Task: estimate the DFT (r2SCAN) result for MnPbF6 (P-1) (fixed MnSnF6 cell).
Answer: calculated band gap 3.0 eV

Q: What does HISS give for Ga2PAs (Cm) ((010) biaxial strain, ε = +2%)?
A: The calculated band gap is 2.0 eV.
Measurements on unstrained Ga2PAs (alloy, F-43m) find a band gap of 2.0 eV (300 K).

Task: estimate the r2SCAN+D3(BJ) result for MgCd3Ga5 (Fmm2).
Answer: calculated band gap 0.0 eV

Q: What does hybrid DFT (HSE06) give for Cd2Zn2Se3Te (C2) ((001) biaxial strain, ε = -1%)?
A: The calculated band gap is 1.8 eV.